First-principles data

compound & symmetry & system & theory & remark & result & measured \\
\hline
In2Ge2O7 & Fd-3m & - & r2SCAN+D3(BJ) & - & theoretical widest gap near the Fermi level 2.067 eV; theoretical gap between filled and empty levels 2.067 eV & In2Ge2O7 (C2/m): band gap 4.43 eV \\
Al1 In1 Se3 & #155 & - & r2SCAN meta-GGA & doubtful: it includes the strain energy of another functional's geometry & formation energy -0.76 eV per atom & - \\
B2 AlIr & #221 & neutral Al-on-Ir antisite defect (Al$_{Ir}$), 32-atom simulation cell, Ir-rich chemical potentials & r2SCAN meta-GGA & - & formation energy 4.33 eV & - \\
In1 N2 Sc1 & #166 & neutral Sc-on-In antisite defect (Sc$_{In}$), vs. pure elements, 32 atoms/cell & r2SCAN meta-GGA & - & formation energy -4.33 eV & - \\
Ba4 Se1 Te3 & #221 & - & MACE-MPA-0+D3(BJ) (machine-learned potential) & - & formation energy -1.83 eV per atom & - \\
Al2 Ti1 & #63 & - & DFT (PBEsol) & - & volume 15.8 Å³ per atom & Al2 Ti1 (Cmmm): volume 16.09 Å³/atom (diffraction) \\
body-centered cubic tungsten & - & - & r2SCAN meta-GGA & - & density of states within about 0.2 eV of the Fermi level 0.386 states/eV per atom; mean Fermi velocity 8.347 10⁵ m/s & - \\
Cd4 Pb1 Se5(100) slab & #44 & slab thickness = 6.6 Å & DFT (PBE) & - & mean distance to the nearest neighbour 2.683 Å; distance between the film's outermost nuclei 4.991 Å; shortest distance between two atoms 2.641 Å & - \\